We ran PBEsol on Co₄VSc₃ [R3̄m] (same cell size and shape as Sc₃VRu₄) and found that its net magnetic moment μ is 0.3 Bohr magnetons per atom.

We ran GW (G₀W₀@r²SCAN) on BiMg₂KCsSb [Aem2] (same cell size and shape as RbKMg₂BiSb) and found that its calculated band gap is 1.6 eV.

We ran SevenNet-l3i5 (machine-learned potential) on PdScSb₂ [P4/nmm] and found that its single-crystal elastic constant C44 is 11.91 GPa, its highest phonon frequency at q = 0 for the cell used in the calculation is 162.4 cm⁻¹, its Poisson's ratio νH in the Hill approximation is 0.401, its aggregate compressional wave velocity VP is 3.420 km s⁻¹, its S-wave velocity of the polycrystalline material is 1.388 km s⁻¹ and its ΘD (elastic) is 166.7 K.

Measurements on CdSe (P63mc) find a formation enthalpy of -136 kJ/mol. We ran rSCAN on CdSe (cadmium selenide) [Fm3̄m] (remark: doubtful: it includes the strain energy of another functional's geometry) and found that its ΔHf is -0.6 eV/atom.

We ran rVV10 on BiSb3P4Se4 [P1] (on the lattice of BiSb3P4S4) and found that its mean NN distance is 2.393 Å and its average first-shell bond length around the Se site is 2.312 Å.

We ran PET-OMat-S (machine-learned potential) on Ni₃Co₃WTa [Amm2] and found that its ΔHf is -0.2 eV/atom.

When ordered Hg₀.₂₅Zn₀.₇₅S₀.₇₅Te₀.₂₅ [R3m] is calculated with HSE06 (remark: doubtful: it includes the strain energy of another functional's geometry), the ΔHf is -0.6 eV/atom.

We ran r2SCAN on NaBrF₂ [R3̄m] (P = 10 GPa) and found that its conduction-band effective mass is 0.75 m_0.

We ran PET-OMAD-S (machine-learned potential) on Cu₄Pt₃ [R3m] and found that its ΔHf is -0.1 eV/atom.

When W2B (I4/mcm) at ambient pressure is measured, the volume is 12.26 Å³/atom (diffraction). We ran HSE06 on W₂B (ditungsten boride) [I4/mcm] (P = 9 GPa) and found that its cell volume per atom is 12 Å³/atom.

When Ga4P3As [R3m] is calculated with r²SCAN+D3(BJ) (remark: doubtful: it includes the strain energy of another functional's geometry), the ΔHf is -0.5 eV/atom.

When AlCoNbLi [F4̄3m] (under uniaxial strain of -0.8% in the [110] direction) is calculated with PET-OMat-S (machine-learned potential), the cell volume per atom is 13 Å³/atom.

When AuGa₂InP₄ [P4̄2m] is calculated with PET-OMat-S (machine-learned potential), the single-crystal elastic constant C44 is 33.82 GPa, the Poisson's ratio νH in the Hill approximation is 0.352, the aggregate compressional wave velocity VP is 4.354 km s⁻¹, the S-wave velocity of the polycrystalline material is 2.081 km s⁻¹ and the ΘD (elastic) is 247.5 K.

When Ag3CrH6 [C2/m] is calculated with PBEsol+DMFT, the max. long-lived d moment (PM state) is 3.229 μB and the max. instantaneous d moment is 3.435 μB.

When MgHgMn2Te4 [R3m] is calculated with MACE-MPA-0+D3(BJ) (machine-learned potential) (remark: not the ground state), the B0 is 39 GPa.

We ran MACE-MPA-0 (machine-learned potential) on Ni2AgAl4 [R-3m] (remark: without LO-TO splitting) and found that its top zone-centre optical mode is 310 cm⁻¹.

We ran N12-SX on Al₂Ga₄As₃Sb₃ [P3m1] (biaxially strained by -1.5% in the (0001) plane) and found that its calculated band gap is 0.5 eV.

We ran HSE06+BSE on AlVO4 [I41/amd] (on the lattice of ScVO4) and found that its lowest direct exciton binding energy is 1.599 eV, its lowest optically allowed excitonic transition energy is 3.093 eV, its R(589 nm) is 14.29 % and its real part of the complex refractive index at 589 nm is 2.215.

Experiment gives unstrained La2Zr2O7 (Fd-3m) a volume of 14.26 Å³/atom (diffraction). We ran HSE06 on La₂Zr₂O₇ (lanthanum zirconate) [C2/m] (biaxially strained by -1.5% in the (001) plane) and found that its cell volume per atom is 18 Å³/atom.

When Zn₆STe₅ [P3m1] (biaxially strained by -1.5% in the (101̄0) plane) is calculated with PBEsol, the cell volume per atom is 26 Å³/atom.

We ran optB86b-vdW on CdSnGePAs [P1] and found that its cell volume per atom is 24 Å³/atom.

When ScP (Fm-3m) is measured, the band gap is 1.1 eV (p to d gap). When B1 scandium phosphide is calculated with HSE12s, the calculated band gap is 0.0 eV.

We ran HSE06 on MgAg₂SiO₄ [I4̄] (P = 4 GPa) and found that its length of lattice vector a is 4.926 Å, its c-axis length is 8.323 Å, its density is 5.461 g/cm³, its mean NN distance is 1.849 Å, its shortest Mg–neighbor distance in the first coordination shell is 1.925 Å and its maximum first-shell Mg–neighbour separation r_max is 1.925 Å.

We ran HSE03 on GaAl₂P₂As [I4mm] and found that its DOS within ~0.2 eV of EF is 0.343 states/eV per atom.